DFT results

## hexagonal Sr2Sc2CAs2 (P-6m2)
GGA-PBEsol results
lattice constant a: 4.011 Å
lattice constant c: 12.47 Å
density: 4.080 g/cm³
mean distance to the nearest neighbour: 2.642 Å

## rhombohedral GaAlNP (R3m), 8 GPa
GGA-PBE results
lattice constant a: 3.457 Å
lattice constant c: 17.25 Å
density: 3.953 g/cm³
mean distance to the nearest neighbour: 2.012 Å
shortest distance from Ga to its first shell of neighbours: 2.075 Å
longest distance from Ga to its first shell of neighbours: 2.301 Å

## KLiHI (P4mm)
GGA-PBE results
lattice constant a: 4.027 Å
lattice constant c: 6.972 Å
density: 2.555 g/cm³
mean distance to the nearest neighbour: 2.403 Å
shortest distance from K to its first shell of neighbours: 2.922 Å
longest distance from K to its first shell of neighbours: 2.922 Å

## orthorhombic NiGe (Pnma)
GGA-PBE results
lattice constant a: 5.376 Å
lattice constant b: 3.496 Å
lattice constant c: 5.832 Å
density: 7.959 g/cm³
mean distance to the nearest neighbour: 2.352 Å
experimental value: a = 5.381, b = 3.428, c = 5.811 Å (on the paper's own axes)

## orthorhombic lithium calcium aluminum phosphide LiCaAlP2 (Pmmm)
GGA-PBE results
lattice constant a: 3.817 Å
lattice constant b: 5.011 Å
lattice constant c: 6.256 Å
density: 1.887 g/cm³
mean distance to the nearest neighbour: 2.560 Å
shortest distance from Al to its first shell of neighbours: 2.449 Å

## orthorhombic hafnium cobalt nickel silicide Hf2CoNi2Si4 (Imm2), 5 GPa
GGA-PBE results
lattice constant a: 3.859 Å
lattice constant b: 6.457 Å
lattice constant c: 10.82 Å
density: 7.952 g/cm³
mean distance to the nearest neighbour: 2.388 Å
shortest distance from Co to its first shell of neighbours: 2.296 Å

## hexagonal RuIr intermetallic (P-6m2), biaxially strained by -1% in the (0001) plane
GGA-PBEsol results
lattice constant a: 2.681 Å
lattice constant c: 4.331 Å
density: 18.07 g/cm³
mean distance to the nearest neighbour: 2.662 Å
shortest distance from Ru to its first shell of neighbours: 2.662 Å
longest distance from Ru to its first shell of neighbours: 2.681 Å

## monoclinic iridium platinum nickel silicide IrPt2NiSi4 (Pm)
GGA-PBEsol results
lattice constant a: 5.391 Å
lattice constant b: 3.493 Å
lattice constant c: 5.927 Å
density: 11.21 g/cm³
mean distance to the nearest neighbour: 2.375 Å
β of the conventional cell: 90.04 °

## orthorhombic tantalum vanadium carbide Ta2VC3 (Immm), biaxially strained by -1.5% in the (100) plane
LDA results
lattice constant a: 3.088 Å
lattice constant b: 4.267 Å
lattice constant c: 9.012 Å
density: 12.56 g/cm³
mean distance to the nearest neighbour: 2.128 Å
shortest distance from Ta to its first shell of neighbours: 2.134 Å

## Fe3NiB4 (Cm), -0.5% uniaxial strain along [100]
GGA-PBE results
lattice constant a: 5.737 Å
lattice constant b: 5.985 Å
lattice constant c: 3.966 Å
density: 7.045 g/cm³
mean distance to the nearest neighbour: 1.965 Å
shortest distance from Ni to its first shell of neighbours: 2.117 Å

## LaCu2 (P6/mmm), -0.5% biaxial strain in the (11-20) plane
GGA-PBEsol results
lattice constant a: 4.268 Å
lattice constant c: 3.723 Å
density: 7.480 g/cm³
mean distance to the nearest neighbour: 2.670 Å
shortest distance from La to its first shell of neighbours: 3.081 Å
longest distance from La to its first shell of neighbours: 3.100 Å
experimental value: unstrained LaCu2 (P6/mmm): a = 4.345, c = 3.819 Å (diffraction)

## tetragonal strontium lead ruthenium oxide SrPbRu2O6 (I-42m)
GGA-PBE results
lattice constant a: 5.568 Å
lattice constant c: 8.071 Å
density: 7.869 g/cm³
mean distance to the nearest neighbour: 2.120 Å
shortest distance from Sr to its first shell of neighbours: 2.571 Å
longest distance from Sr to its first shell of neighbours: 2.784 Å

## baddeleyite-type NbNO (P2_1/c), -3% axial strain in the [001] direction
GGA-PBE results
lattice constant a: 5.020 Å
lattice constant b: 5.092 Å
lattice constant c: 5.055 Å
density: 6.408 g/cm³
mean distance to the nearest neighbour: 2.015 Å
shortest distance from Nb to its first shell of neighbours: 1.998 Å
experimental value: NbNO (P21/c): a = 4.97, b = 5.033, c = 5.193 Å (298 K, X-ray diffraction, on the paper's own axes)

## Hg2Zn3SeTe4 (Imm2), -1.5% biaxial strain in the (001) plane
LDA results
lattice constant a: 4.240 Å
lattice constant b: 4.258 Å
lattice constant c: 31.11 Å
density: 7.017 g/cm³
mean distance to the nearest neighbour: 2.604 Å
shortest distance from Zn to its first shell of neighbours: 2.461 Å

## NaVO2 (R-3m), +3% biaxial strain in the (001) plane
GGA-PBEsol results
remark: not the ground state
lattice constant a: 3.041 Å
lattice constant c: 15.85 Å
density: 4.149 g/cm³
mean distance to the nearest neighbour: 2.128 Å
shortest distance from Na to its first shell of neighbours: 2.369 Å
longest distance from Na to its first shell of neighbours: 2.372 Å
experimental value: unstrained NaVO2 (R-3m): a = 2.996, c = 16.1 Å (powder, 100 K, diffraction)

## InSbSe2Te (R3m), -2% biaxial strain in the (0001) plane
PBE+D3(BJ) results
lattice constant a: 4.039 Å
lattice constant c: 28.69 Å
density: 6.419 g/cm³
mean distance to the nearest neighbour: 2.835 Å
shortest distance from Se to its first shell of neighbours: 2.794 Å
longest distance from Se to its first shell of neighbours: 2.994 Å

## trigonal magnesium zinc oxide MgZn5O6 (P3m1), -1.5% axial strain in the [1-100] direction
GGA-PBEsol results
lattice constant a: 3.216 Å
lattice constant c: 15.65 Å
density: 5.240 g/cm³
mean distance to the nearest neighbour: 1.970 Å
shortest distance from Mg to its first shell of neighbours: 1.956 Å
longest distance from Mg to its first shell of neighbours: 1.980 Å

## cubic antiperovskite lithium oxide chloride, biaxially strained by +1.5% in the (111) plane
GGA-PBEsol results
lattice constant a: 3.872 Å
density: 2.067 g/cm³
mean distance to the nearest neighbour: 2.093 Å
shortest distance from O to its first shell of neighbours: 1.936 Å
longest distance from O to its first shell of neighbours: 1.936 Å
strain normal to the (111) plane: -0.601 %
experimental value: unstrained Li3OCl (antiperovskite, Pm-3m): a = 3.91 Å

## monoclinic ordered PtS0.5Se1.5 (P2_1/m), -0.5% axial strain in the [001] direction
PBE+D3(BJ) results
lattice constant a: 4.833 Å
lattice constant b: 7.446 Å
lattice constant c: 6.414 Å
density: 9.483 g/cm³
mean distance to the nearest neighbour: 2.459 Å
shortest distance from Pt to its first shell of neighbours: 2.407 Å

## PrNiIn4 (Cmcm)
GGA-PBE results
lattice constant a: 4.496 Å
lattice constant b: 16.94 Å
lattice constant c: 7.290 Å

## rhombohedral vanadium copper oxide V3Cu3O8 (R-3m)
PBE+U results
lattice constant a: 5.978 Å
lattice constant c: 14.77 Å

## tetragonal La2CH2 (I-4m2), 4 GPa
r²SCAN results
lattice constant a: 4.050 Å
lattice constant c: 14.25 Å
density: 4.148 g/cm³
mean distance to the nearest neighbour: 2.337 Å
shortest distance from H to its first shell of neighbours: 2.307 Å
longest distance from H to its first shell of neighbours: 2.382 Å

## In5GaN6 (P3m1), +0.5% uniaxial strain along [0001]
GGA-PBE results
lattice constant a: 3.519 Å
lattice constant c: 17.25 Å
density: 6.532 g/cm³
mean distance to the nearest neighbour: 2.127 Å
shortest distance from In to its first shell of neighbours: 2.162 Å
longest distance from In to its first shell of neighbours: 2.211 Å

## trigonal WSi3C4 (P3m1), biaxially strained by +2.25% in the (0001) plane
r²SCAN results
lattice constant a: 3.162 Å
lattice constant c: 20.99 Å
density: 5.777 g/cm³
mean distance to the nearest neighbour: 1.924 Å
shortest distance from Si to its first shell of neighbours: 1.889 Å
longest distance from Si to its first shell of neighbours: 1.925 Å